First-principles data

Task: estimate the r2SCAN+rVV10 result for NiSe6Br2 (space group P-1) (lattice parameters set to PdSe6Br2 values).
Answer: calculated lowest direct bandgap 0.768 eV

Task: estimate the PBEsol+D3 result for Al3As2Sb (space group Imm2) (+4.5% equibiaxial strain in (010)).
Answer: calculated lowest direct bandgap 0.788 eV

Q: What does MS0 give for zincblende SiGe (space group F-43m) (+1% [110] uniaxial strain)?
A: The calculated lowest direct bandgap is 2.583 eV.

Q: What does OFR2 give for Mg2NF (space group I41/amd) (P = 20 GPa)?
A: The calculated lowest direct bandgap is 3.065 eV.

Task: estimate the HSE06+D3 result for InAlTe3 (space group P21/m) (+3.6% shear strain between [010] and [001]).
Answer: calculated lowest direct bandgap 1.291 eV, strain energy per atom 0.695 meV/atom and shear stress component 0.179 GPa

Q: What does GW (G0W0 from HSE06) give for bromellite (beryllium oxide)?
A: The calculated lowest direct bandgap is 11.04 eV.
Experiment gives it a band gap of 10.6 eV.

Task: estimate the r2SCAN+D3(BJ) result for NaAlPH (space group P63mc).
Answer: calculated lowest direct bandgap 3.357 eV

Q: What does HSE06 give for stannite-type copper zinc germanium sulfide (-1% equibiaxial strain in (001))?
A: The calculated lowest direct bandgap is 1.752 eV, the strain energy per atom is 1.194 meV/atom and the average of the two in-plane principal stresses (tension taken as positive) is -1.028 GPa.
In the lab, unstrained Cu2ZnGeS4 (stannite, I-42m) shows a band gap of 2.25 eV (300 K, direct).

Task: estimate the HSE06 result for Cd4MgSe2Te3 (space group Imm2).
Answer: calculated lowest direct bandgap 1.637 eV

Task: estimate the HISS result for Sc2S3 (space group Pnma).
Answer: calculated lowest direct bandgap 1.416 eV
When Sc2S3 (Fddd) is measured, the band gap is 2.8 eV.

Task: estimate the r2SCAN+D3(BJ) result for RbCdYBr5Cl (space group P1) (+2% [001] uniaxial strain).
Answer: calculated lowest direct bandgap 4.004 eV

Task: estimate the HSE06+D3(BJ) result for BiIn2SbTe6 (space group Pm) (-1.5% equibiaxial strain in (001)).
Answer: calculated lowest direct bandgap 0.606 eV

Task: estimate the r2SCAN result for Cu2SiS3 (space group Cmc21) (+2.25% biaxial strain in the (010) plane).
Answer: calculated lowest direct bandgap 1.589 eV
As measured, unstrained Cu2SiS3 (Cc) has a band gap of 2.56 eV (powder).

Q: What does WC give for magnesium cyanamide (MgCN2) (space group R-3m) (+2% (0001) biaxial strain, out-of-plane dimension fixed)?
A: The calculated lowest direct bandgap is 4.371 eV.

Task: estimate the HSE06+D3 result for montroydite (mercury(II) oxide) (space group Pnma) ([100], [001] shear strain component = +2.25%) (remark: doubtful: two programs disagree under rVV10).
Answer: calculated lowest direct bandgap 3.029 eV

Q: What does B1WC give for Mg4HgZnO6 (space group P-3m1)?
A: The calculated lowest direct bandgap is 2.426 eV and the median ħω of optical transitions is 9.844 eV.

Task: estimate the HSE06 result for Na2ScSbS4 (space group P2/m).
Answer: calculated lowest direct bandgap 2.275 eV

Task: estimate the LDA result for ZrSn3O8 (space group Pmmm).
Answer: calculated lowest direct bandgap 1.459 eV

Q: What does r2SCANh give for rubidium hydrosulfide (RbHS) (space group Cmcm)?
A: The calculated lowest direct bandgap is 4.170 eV.

Task: estimate the HSE06 result for Rb2Zn2PAs (space group P-6m2) (lattice parameters set to K2Zn2PAs values).
Answer: calculated lowest direct bandgap 1.560 eV

Q: What does HSE06 give for Sc3AlN4 (space group C2/m)?
A: The calculated lowest direct bandgap is 2.398 eV.

Task: estimate the DD-r2SCANH result for RbIrS2 (space group P-3m1).
Answer: calculated lowest direct bandgap 2.547 eV

Task: estimate the DD-r2SCANH result for CsMg4P3 (space group P4/mmm).
Answer: calculated lowest direct bandgap 2.577 eV

Q: What does HISS+SOC give for SrLiBi (space group P-6m2) (remark: doubtful: the gap is so narrow that the bands may be crossed or inverted)?
A: The calculated lowest direct bandgap is 0.746 eV.